Computed values

## wurtz-stannite CdGeLi2S4
mBJ results
calculated minimum direct gap minus fundamental gap with the modified Becke–Johnson potential: 0.00 eV

## FNaNiO4S [C2/c, monoclinic]
r2SCAN+U results
calculated density: 3.60 g cm⁻³
formation energy with respect to competing phases: -15 meV per atom

## (N3S4)(HSO4) [P1]
r2SCAN+D4 results
mean atomic volume: 15.8 Å³ per atom

## RhSb3V2 [R-3c, rhombohedral]
r²SCAN results
maximum local magnetic moment: 2.05 Bohr magnetons
μ_0M_s: 0.44 T
absolute spin polarisation at the Fermi level: 10 %
energy by which FM order is favored over the best competing order: 4 meV per magnetic atom

## N5SiTh2Y [Ccce, orthorhombic]
r²SCAN results
formation energy from the elements: -1.76 eV/atom

## BiMnNaO4 [P4/nmm, tetragonal]
r2SCAN+U results
mean atomic volume: 12.2 Å³ per atom

## Rb2Lu3AuO6 [R-3m]
PBEsol, at 300 K with vibrations results
atomic volume at 300 K with phonon contributions (PBEsol): 15.94 Å³ per atom

## Sr2CaMoO6 [Pmmn]
r²SCAN results
net magnetic moment μ: 0.00 Bohr magnetons per atom

## AuK2O [Pnnm, orthorhombic]
r²SCAN results
net magnetic moment μ: 0.00 Bohr magnetons per atom

## Cs2HgPdI6 [I4/mmm]
HSEsol results
formation energy from the elements: -0.92 eV/atom

## SbIF8 [P-1]
HSE results
calculated lowest direct bandgap: 3.95 eV

## CuLuMgS3 [Cmcm, orthorhombic]
r²SCAN results
net magnetic moment μ: 0.00 Bohr magnetons per atom

## BiNaO3 [R3c, rhombohedral]
HSE results
calculated lowest direct bandgap: 1.40 eV

## zabuyelite (CLi2O3) [C2/c, monoclinic]
r2SCAN0 results
calculated lowest direct bandgap: 8.67 eV
calculated density: 2.16 g cm⁻³
formation energy with respect to competing phases: -249 meV per atom
measured: optical gap 7.5 eV (roughly, between 7.1 and 7.6 eV by the onset's assumed shape, at 295 K, by reflection electron energy loss spectroscopy), density 2.11 g/cm³ (273 K)

## CsS4Sb2 [P-1, triclinic]
HSE results
calculated band-gap energy: 1.92 eV
measured: band gap 2.05 eV (experimental gap quoted from McCarthy and Kanatzidis)

## Cl2MoO2 [Cmc21, orthorhombic]
r2SCAN+rVV10 results
formation energy from the elements: -1.66 eV/atom
measured: Cl2MoO2 (phase not stated): formation enthalpy -717 kJ/mol (298 K)

## Li2TiGeO5 [P4/nmm]
r2SCAN+rVV10 results
shear modulus G: 58 GPa
Young's modulus: 147 GPa

## Ga4Hf3Ti2 [P63/mcm, hexagonal]
r²SCAN results
mean atomic volume: 17.7 Å³ per atom

## AlC2LiN4 [C2/c, monoclinic]
r2SCAN+rVV10 results
formation energy from the elements: -0.68 eV/atom

## Rb2AgTaTe4 [Fddd]
HSE results
calculated lowest direct bandgap: 2.16 eV

## CeO6U2 [C2/c, monoclinic]
r2SCAN+U results
calculated density: 9.67 g cm⁻³
formation energy with respect to competing phases: 11 meV per atom
Fermi-level density of states: 0.36 per eV per atom

## As2O3 [Fdd2]
HSE results
calculated band-gap energy: 4.72 eV
measured: As2O3 (monoclinic, P21/c): band gap 4.0 eV

## Ag3Au2In5Se10 [P1, triclinic]
HSE results
calculated lowest direct bandgap: 1.47 eV

## Ca3Cl2Fe2O5 [I4/mmm, tetragonal], transition: Néel
r2SCAN+U fit to orders results
Weiss constant from a fit to ordered spin states: -1366 K
spin-wave bandwidth (total-energy mapping method): 122 meV
magnon velocity vm by energy-mapping analysis: 42.3 km/s